First-principles data

HSE06 predicts that V5Pt [C2/m, No. 12] has a mean atomic volume of 13.2 Å³/atom. PET-OMAD-S (machine-learned potential) predicts that ZnCd4S2Se3 [R3m, No. 160] has a mean atomic volume of 25.6 Å³/atom. PBEsol gives MgZnSe2 [R3m] (-3% biaxial strain in the (0001) plane) a mean atomic volume of 23.3 Å³/atom. PET-OMat-S (machine-learned potential) predicts that Cu2HgPbS4 [I-42m] (+1% biaxial strain in the (001) plane) has a mean atomic volume of 22.9 Å³/atom. r²SCAN-L predicts that Cu2ZnSiSSe3 [Cm, No. 8] has a mean atomic volume of 20.5 Å³/atom. PBEsol predicts that HfSn3S8 [P2, No. 3] has a mean atomic volume of 21.9 Å³/atom. PBEsol predicts that YCuSnS3 [Ama2, No. 40] has a mean atomic volume of 20.7 Å³/atom. PET-MAD-S 1.6+D3(BJ) (machine-learned potential) gives TiSnS4 [I-4, No. 82] a mean atomic volume of 25.7 Å³/atom. PET-OMat-S (machine-learned potential) gives Ba3STe2 [P-3m1, No. 164] a mean atomic volume of 40.6 Å³/atom. vdW-DF-cx gives F [R-3m, No. 166] (pressure: 2 GPa) a mean atomic volume of 13.3 Å³/atom. PBEsol gives In4PAs3 [P-4m2, No. 115] a mean atomic volume of 27.5 Å³/atom. r²SCAN+D3(BJ)-ATM predicts that Sr2GeO4 [Ama2, No. 40] has a mean atomic volume of 15.3 Å³/atom. HSE06 gives La2GaSe [R-3m] a mean atomic volume of 29.8 Å³/atom. HSE06 gives AgCuTlInTe4 [I-4, No. 82] a mean atomic volume of 32.7 Å³/atom. HSE12 predicts that Rb4Li2BiSb [Amm2] (-3% uniaxial strain along [001]) has a mean atomic volume of 40.0 Å³/atom. PET-OMat-S (machine-learned potential) predicts that half-Heusler ScPdBi has a mean atomic volume of 23.1 Å³/atom. mBEEF predicts that Ca4ClF7 [Pm, No. 6] has a mean atomic volume of 16.1 Å³/atom. HISS predicts that Zn4Ag4Ge [I4/mmm] has a mean atomic volume of 16.4 Å³/atom. In the lab, KH2N (P21/m) shows a volume of 13.86 Å³/atom (diffraction). r2SCAN predicts that KH2N [Cm, No. 8] has a mean atomic volume of 13.7 Å³/atom. r²SCAN+rVV10 predicts that AuZn5 [P-62m, No. 189] (biaxially strained by -1.5% in the (0001) plane) has a mean atomic volume of 14.1 Å³/atom. Experimentally, MgLiVO4 (Cmcm) has a volume of 10.80 Å³/atom (293 K, diffraction). r2SCAN predicts that MgLiVO4 [Cmcm, No. 63] has a mean atomic volume of 10.7 Å³/atom. r²SCAN+D3(BJ) gives Ag2ZnSiSSe3 [Cm, No. 8] (biaxially strained by -2.4% in the (100) plane) a mean atomic volume of 22.2 Å³/atom. BEEF-vdW gives Sc3In2YN6 [Amm2, No. 38] a mean atomic volume of 12.7 Å³/atom. r2SCAN gives AlBP2 [R3m, No. 160] a mean atomic volume of 16.0 Å³/atom.